First-principles data

Mg2Cr3N5 (space group R-3m)
functional: r²SCAN
E_f: -0.85 eV per atom

Ga4As3P (space group P-43m)
functional: r2SCAN+rVV10
ρ_calc: 5.08 g/cm3
cohesion energy: 3.56 eV per atom

MoReB2 (space group I41md)
functional: r²SCAN
shear modulus G: 151 GPa
E: 396 GPa

Ba2La8Al2Bi2O3 (space group I4/mmm)
functional: r²SCAN
shear modulus G: 30 GPa
E: 75 GPa

Sr16Ti6IrNbO32 (space group P1)
functional: r2SCANh
V/N: 13.7 A^3/atom

MoRuB8 (space group Pmma)
functional: r²SCAN
V/N: 8.0 A^3/atom

Er5Pd2Cu2 (space group I4/mmm)
functional: r²SCAN
ρ_calc: 10.16 g/cm3
E_compound − E_competing phases: 40 meV/atom
D(EF): 0.54 per eV per atom

MgZn4O5 (space group I-4)
functional: HSE
calculated Eg: 2.95 eV
expt.: Mg0.2Zn0.8O (wurtzite, P63mc): band gap 3.58 eV (film, 300 K, UV-Vis transmittance and reflectance)

La8ZnGa16O35 (space group C2/m)
functional: HSE
calculated band gap including spin-orbit coupling: 1.25 eV
ρ_calc: 5.84 g/cm3
E_compound − E_competing phases: 163 meV/atom

(110) La4Rh7Ga6 surface (space group Im-3m)
functional: r²SCAN
surface energy per unit area: 1.23 J m-2

WReAlSi (space group P4/nmm)
functional: r²SCAN
E_f: -0.30 eV per atom

Bi7MoO8(NO3)8 (space group Cm)
functional: r2SCAN+rVV10
maximum magnetic moment on an individual atom: 1.64 μB
saturation magnetization: 0.06 T